Calculated properties

rVV10 run on Ba1 Hg1 S2 [#26] finished: theoretical band gap = 1.06 eV
r2SCAN run on VOCl (vanadium oxymonochloride) [#59] finished: cohesive energy = 5.16 eV per atom
revPBE run on elemental silicon-I finished: highest phonon at Γ with LO-TO splitting = 500 cm⁻¹; vs measured: zone-centre LO phonon 64 meV (298 K)
r2SCAN+D3 run on MoSi2-type OsAl2 finished: lattice constant a = 3.144 Å, lattice constant c = 8.274 Å; vs measured: a = 3.162, c = 8.302 Å
vdW-DF3-opt2 run on rock-salt ytterbium(II) telluride finished: lattice constant a = 6.216 Å; vs measured: a = 6.37 Å (diffraction)
vdW-DF-cx run on rock-salt LaSb [Fm-3m] finished: formation energy = -1.27 eV/atom; vs measured: formation enthalpy -1.54 eV/atom (NaCl type)
B3LYP run on scheelite-type NaIO4 [I41/a] finished: theoretical band gap = 4.13 eV
r2SCAN+D3 run on pyrope (Mg3Al2Si3O12) finished: elastic constant C33 = 310 GPa, elastic constant C44 = 96.5 GPa, elastic constant C66 = 96.5 GPa; vs measured: C44 91.6 GPa (pyrope, garnet, single crystal, 298 K)